crystal & space group & expt. & method & result \\
\hline
MgTi$_{4}$InC$_{2}$ & P-6m2 & - & phonons alone in PBEsol, at 300 K & 300 K mean free path of conduction electrons 10.3 nm \\
NbRuAs & P63mc & - & DFT-HSE06 & calculated E$_{g}$ 0.00 eV \\
AgSnTeI & P3m1 & - & DFT-r2SCAN & formation energy from the elements -0.25 eV/atom \\
LuNiSi$_{3}$ & Cmmm & - & DFT-r2SCAN & bulk resistivity at room temperature 24.2 uOhm cm \\
dirubidium disulfide & Immm & Rb2S2 (R-3m): volume 39.38 Å³/atom (diffraction) & r2SCAN+rVV10 & V/N 36.4 Å³/atom \\
MgTi$_{2}$N$_{3}$ & Immm & - & DFT-r2SCAN & phonon-limited resistivity at 300 K along the most conductive direction (r2SCAN) 22.93 uOhm cm; resistivity ratio of the least conductive to the most conductive direction at the r2SCAN level 1.58; Ziman resistivity ρ$_{e}$-ph at T = 77 K (r²SCAN) 1.43 uOhm cm; temperature coefficient of resistivity (TCR) due to electron-phonon scattering at 300 K, calculated with r2SCAN 0.473 % per K; electron momentum relaxation time at 300 K (Drude model) 8.8 fs; plasma energy ħω_p (r2SCAN) 4.57 eV \\
MnCu$_{2}$P$_{2}$ & P-4m2 & - & DFT-r2SCAN & maximum local moment m$_{max}$ 3.59 μB; saturation magnetization 0.50 T; absolute DOS spin polarization at E$_{F}$ 9 %; energy gain of the FM state over the most stable alternative spin configuration 39 meV per magnetic atom \\
CuScS$_{2}$ & R-3m & - & DFT-r2SCAN & formation energy from the elements -1.40 eV/atom \\